{"compound": "CsLuCdTe3", "space_group": "Cmcm", "lab value": "volume = 36.40 Å³/atom (293 K, diffraction)", "method": "r2SCAN+rVV10", "volume [Å³ per atom]": 36.3}
{"compound": "Ag2InAlTe4", "space_group": "I-4", "method": "a fit to the RPA's screening (on r2SCAN's bands)", "inverse range of the screening [Å⁻¹]": 1.15}
{"compound": "demicheleite-(Cl) (BiClS)", "lab value": "volume = 25.33 Å³/atom (diffraction)", "method": "HSE06+D3", "volume [Å³ per atom]": 24.5}
{"compound": "HfMo2O8", "space_group": "P4/nnc, No. 126", "method": "PBE0", "calculated band gap [eV]": 5.32}
{"compound": "AlGeTe3", "space_group": "C2/m, No. 12", "method": "r2SCAN+D4", "formation energy [eV per atom]": -0.30}
{"compound": "SeO2", "space_group": "Ama2", "method": "r2SCAN", "hydrostatic piezoelectric coefficient [pC/N]": 34.5, "largest piezoelectric shear coefficient [pC/N]": 156.5, "largest coupling of a shear thickness vibration [%]": 46.7}
{"compound": "BaCo2Ge2O7", "space_group": "Cmcm, No. 63", "method": "r2SCAN, at 300 K with vibrations", "volume at 300 K with vibrations by r2SCAN [Å³ per atom]": 15.19}
{"compound": "Lu3Ni2Ge3", "space_group": "Cmcm", "method": "r2SCAN", "spin polarisation of the current, negative for the minority spin [%]": 0.0, "lowest plasma frequency of any direction [eV]": 2.20, "highest plasma frequency of any direction [eV]": 3.35, "resistivity times mean free path [10⁻¹⁶ Ω m²]": 29.2, "resistivity times mean free path, along the best axis [10⁻¹⁶ Ω m²]": 21.2, "resistivity times mean free path, along the worst axis [10⁻¹⁶ Ω m²]": 44.2}
{"compound": "ZrSeS2", "space_group": "P21/m", "method": "derived from perturbation theory for the dielectric response (r2SCAN)", "birefringence within the layers": 0.090}
{"compound": "AlInTe2", "space_group": "Pmn2_1, No. 31", "method": "r2SCAN, of the electrons alone, at long wavelengths", "birefringence": 0.698, "refractive index": 3.460}
{"compound": "Hg3S2Te", "space_group": "Imm2, No. 44", "system": "temperature: 300", "method": "r2SCAN", "Seebeck coefficient without doping at 300 K on which both models of scattering agree [μV/K]": -21}
{"compound": "HfSZr", "space_group": "P-6m2, No. 187", "method": "phonons alone in PBEsol, at 300 K", "mean free path of electrons at 300 K [nm]": 5.9}
{"compound": "BiMg7", "space_group": "P-3m1, No. 164", "method": "r2SCAN", "net magnetic moment [μB per atom]": 0.00}
{"compound": "β-HgS", "space_group": "F-43m", "lab value": "volume = 25.05 Å³/atom (diffraction)", "method": "r2SCAN", "volume [Å³ per atom]": 26.0}
{"compound": "MgN4Ti3", "space_group": "Pm-3m, No. 221", "method": "r2SCAN", "least plasma energy over polarisations [eV]": 5.62, "share of sunlight that a flat surface absorbs [%]": 48, "transmittance of daylight through a film 200 nm thick [%]": 4, "ratio of the second-greatest to the greatest of the three principal plasma energies": 1}
{"compound": "CoNiO2", "space_group": "R-3m, No. 166", "method": "r2SCAN+U", "largest atomic moment [μB]": 2.59, "magnetisation [T]": 0.31, "lead of parallel spins over the best other order [meV per magnetic atom]": -86}
{"compound": "Li3O2PS2", "space_group": "Pc, No. 7", "method": "r2SCAN+rVV10", "density [g/cm³]": 2.23, "cohesive energy [eV/atom]": 4.33}
{"compound": "NaS2Sb", "space_group": "P4_122, No. 91", "method": "HSE06", "formation energy [eV per atom]": -0.73}
{"compound": "Ir5Zn2GeB2", "space_group": "Pmmm", "method": "r2SCAN", "volume [Å³ per atom]": 12.6}
{"compound": "CsHgSb", "space_group": "P2_13, No. 198", "method": "PBEsol", "density [g/cm³]": 6.52}
{"compound": "NbPbS2", "space_group": "P-6m2, No. 187", "method": "isotropic Eliashberg theory in PBEsol, with spin-orbit coupling", "superconducting temperature by isotropic Eliashberg theory, with spin-orbit coupling [K]": 0.4}
{"compound": "BaO3Si", "space_group": "Cmc2_1, No. 36", "method": "r2SCAN", "remark": "without LO-TO splitting", "highest zone-center phonon frequency [cm⁻¹]": 1002}
{"compound": "BaS", "space_group": "P6_3/mmc, No. 194", "method": "r2SCAN", "hole mass in the heaviest direction [mₑ]": 1.73, "holes' distance to the next band at their edge [eV]": 0.26, "electrons' least distance to the next band, among the states near their edge [eV]": 0.15, "holes' least distance to the next band, among the states near their edge [eV]": 0.12}
{"compound": "BBaGaO4", "space_group": "P3, No. 143", "method": "PBEsol", "net magnetic moment [μB per atom]": 0.00}